defect chalcopyrite Ga2HgS4 (I-4, #82) by PET-OMat-S (machine-learned potential) → bulk elastic modulus 37 GPa [measured: bulk modulus 48.1 GPa (defect chalcopyrite, powder, high-pressure experiment)]
Mg4CBr4 (I4/mmm) by DFT (LDA) (remark: doubtful) → reciprocal of the direction-averaged inverse hole effective mass 0.351 mₑ
alpha-TiO (C2/m) by DFT-r2SCAN → shortest O nearest-neighbour distance 1.987 Å, largest O–ligand distance in the first coordination shell 2.144 Å
Al2GaInSb4 (R3m, #160) by DFT-PBEsol → unit-cell parameter a 4.409 Å, c-axis length 43.22 Å, calculated density 4.968 g/cc, average nearest-neighbor distance ⟨d_NN⟩ 2.675 Å